DFT results

crystal	symmetry	system	observed	method	remark	calculated band-gap energy [eV]
V3PbC	Cmcm, No. 63	-	-	OFR2	-	0.00
CoPtNiSi3	Pmm2, No. 25	-1.2% [100] uniaxial strain	-	PBEsol+DMFT	-	0.00
RuAsSe	P21, No. 4	(001) plane strained biaxially by +1%	-	B3LYP	-	2.15
C14H24Pb2	C2/m, No. 12	-	-	GW (G₀W₀@r2SCAN)	-	6.82
SnSSe	Pm, No. 6	-	SnSSe (alloy, P-3m1): band gap 1.59 eV (nanostructure, diffuse reflectance)	r2SCAN	-	0.93
Li3PSe4	Pmn21, No. 31	-	-	r2SCAN	-	2.26
Ti6Sb2O	C2/m, No. 12	-	-	LDA	-	0.00
CaPd5AlGa	Cmmm	-	-	PBEsol	-	0.00
CSe2	P42/mnm, No. 136	-	-	DD-RSH-CAM	-	4.19
MnRe2O8	P-3m1	+1% biaxial strain in the (0001) plane	-	CAM-B3LYP	not the ground state	6.49
Mn3Sn2Se2	R-3m	on the lattice of Mn3Sn2S2	-	SCAN	-	0.00
RbCd4Bi3	P4/mmm, No. 123	-	-	TM	-	0.00
L12 Cu3Ag	Pm-3m	-	-	r2SCAN	-	0.00
Mg3Nb2Se8	C2/m, No. 12	-	-	HSE06	-	2.05
Ti2FeIr2CuGa2	P-4m2	-1% biaxial strain in the (001) plane	-	PBEsol+DMFT	-	0.00
Ti2Cu3Ru	Cmmm	-	-	r2SCAN	-	0.00
CoAg6	R-3m, No. 166	-	-	r2SCAN	-	0.00
C10H6Cl2N2S2	P-1	at 4 GPa	-	r2SCAN+D3(BJ)	-	2.20
Ta2O5	C2/m, No. 12	+0.8% [001] uniaxial strain	unstrained Ta2O5 (phase not stated): band gap 3.9 eV	HSE06	-	4.74
Cu2CdGeS2Te2	Fmm2, No. 42	-	-	HSE06	-	0.80
TiPd2	I4/mmm, No. 139	-1.5% [100] uniaxial strain	-	WC	-	0.00
MgCo4Ga3	P4/mmm	-	-	PBEsol+SOC	-	0.00
NiPtAg4Cu10	Pm, No. 6	+3% [001] uniaxial strain	-	r2SCAN+SOC	-	0.00
Zr6AgAu	Pm-3	-	-	PBEsol	-	0.00
NaCl	R3m, No. 160	-	NaCl (Fm-3m): band gap 8.6 eV (298 K)	r2SCAN	-	5.54
Ta5Zr2	I4/mmm, No. 139	-	-	MS1	-	0.00
Cr2TaZrC4	P2/m, No. 10	at the lattice parameters of Cr2TaNbC4	-	r2SCAN+rVV10	-	0.00
C4H5N3O2	P1	at 6 GPa	-	HSE06+D3	-	2.85
C6H14CuN4O12	P-1, No. 2	-	-	HSE06+D3(BJ)	-	4.26
LaOs2Ge2	I4/mmm, No. 139	at the lattice parameters of PuOs2Ge2	-	PBEsol+SOC	-	0.00
Au2GaTe3	Cc	-	-	LDA	-	0.00
PdZn4	Immm	-	-	PBEsol	-	0.00